X1-Ho2SiO5: theory against experiment

Volume: calculated: r²SCAN 12.27 Å³/atom; HSE06 12.32 Å³/atom | measured: 12.47 Å³/atom (diffraction)